{"formula": "delta-AuSn", "measured": "formation enthalpy -30.51 kJ/mol, or -0.1581 eV/atom (273 K, liquid-metal solution calorimetry)", "xc": "PET-OMat-S (machine-learned potential)", "formation energy per atom [eV atom⁻¹]": -0.21}
{"formula": "Mn2NiAuSb2", "sg": "R3m, #160", "xc": "PET-OMat-S (machine-learned potential)", "formation energy per atom [eV atom⁻¹]": -0.09}
{"formula": "antifluorite sodium selenide", "measured": "formation enthalpy -343 kJ/mol (reaction calorimetry in liquid ammonia)", "xc": "DFT-LDA", "formation energy per atom [eV atom⁻¹]": -1.05}
{"formula": "NaLaHf2O6", "sg": "I-42m, #121", "xc": "MACE-MPA-0+D3(BJ) (machine-learned potential)", "formation energy per atom [eV atom⁻¹]": -3.50}
{"formula": "Li4Hf2MoWO12", "sg": "C2, #5", "xc": "rSCAN", "remark": "doubtful: it includes the strain energy of another functional's geometry", "formation energy per atom [eV atom⁻¹]": -2.67}
{"formula": "Pt3Au", "sg": "Pm-3m, #221", "xc": "PW91", "formation energy per atom [eV atom⁻¹]": 0.07}
{"formula": "niobium dioxide", "sg": "C2/m, #12", "measured": "NbO2 (α, I41/a): formation enthalpy -795.3 kJ/mol (298 K)", "xc": "r2SCAN meta-GGA", "formation energy per atom [eV atom⁻¹]": -2.80}
{"formula": "MoCrS2Se2", "sg": "P3m1, #156", "xc": "DFT (PBE)", "remark": "doubtful: it includes the strain energy of another functional's geometry", "formation energy per atom [eV atom⁻¹]": -0.71}
{"formula": "Ni8TiGeSi6", "sg": "R3, #146", "xc": "DFT (PBEsol)", "formation energy per atom [eV atom⁻¹]": -0.50}
{"formula": "HfSn2Se6", "sg": "C2/m, #12", "case": "2D sheet, 1 layer", "xc": "DFT (PBE)", "remark": "doubtful: it includes the strain energy of another functional's geometry", "formation energy per atom [eV atom⁻¹]": -0.63}
{"formula": "NbMoS4", "sg": "Cm", "case": "sheet, 1 layer", "xc": "PBE+D3(BJ)", "formation energy per atom [eV atom⁻¹]": -0.98}
{"formula": "Sn3SeTe2", "sg": "P-3m1, #164", "xc": "PET-OMat-S (machine-learned potential)", "formation energy per atom [eV atom⁻¹]": -0.34}
{"formula": "Hf2TiCo3Ge2Si", "sg": "Pm, #6", "xc": "DFT (PBE)", "remark": "doubtful: it includes the strain energy of another functional's geometry", "formation energy per atom [eV atom⁻¹]": -0.62}
{"formula": "orthorhombic calcium zirconium oxide", "sg": "Pnma, #62", "measured": "formation enthalpy -1767 kJ/mol (298 K, Kubaschewski's thermochemical tables)", "xc": "DFT (PBE)", "formation energy per atom [eV atom⁻¹]": -3.33}
{"formula": "K4NaAgCl6", "sg": "Cmmm, #65", "xc": "DFT (PBE)", "formation energy per atom [eV atom⁻¹]": -1.67}
{"formula": "Au3NbSe4", "sg": "P-43m, #215", "xc": "PET-OMAD-S (machine-learned potential)", "formation energy per atom [eV atom⁻¹]": -0.29}
{"formula": "Si4Ge3C", "sg": "P3m1, #156", "xc": "DFT-LDA", "formation energy per atom [eV atom⁻¹]": 0.28}
{"formula": "CaH2GeO4", "sg": "I-42d, #122", "xc": "WC", "remark": "doubtful: it includes the strain energy of another functional's geometry", "formation energy per atom [eV atom⁻¹]": -1.94}
{"formula": "YAg2", "sg": "I4/mmm, #139", "measured": "formation enthalpy -79.8 kJ/mol (high-temperature direct synthesis calorimetry)", "xc": "DFT-LDA", "formation energy per atom [eV atom⁻¹]": -0.37}
{"formula": "PdNi2", "sg": "P-3m1, #164", "xc": "revPBE", "remark": "doubtful: it includes the strain energy of another functional's geometry", "formation energy per atom [eV atom⁻¹]": 0.06}
{"formula": "hafnium titanate", "sg": "C2/m, #12", "measured": "HfTiO4 (orthorhombic alpha-PbO2 type, disordered, Pbcn): formation enthalpy -2034 kJ/mol (powder, 298 K, oxide-melt solution calorimetry with tabulated oxide enthalpies)", "xc": "DFT (PBEsol)", "formation energy per atom [eV atom⁻¹]": -3.38}
{"formula": "AlInGa2O6", "sg": "R3, #146", "xc": "PBEsol+D3(BJ)", "remark": "doubtful: it includes the strain energy of another functional's geometry", "formation energy per atom [eV atom⁻¹]": -2.17}
{"formula": "CaCu2O2", "sg": "I41/amd, #141", "xc": "MACE-MPA-0+D3(BJ) (machine-learned potential)", "formation energy per atom [eV atom⁻¹]": -1.52}
{"formula": "W2MoSi6", "sg": "C222, #21", "xc": "PET-OMat-S (machine-learned potential)", "formation energy per atom [eV atom⁻¹]": -0.33}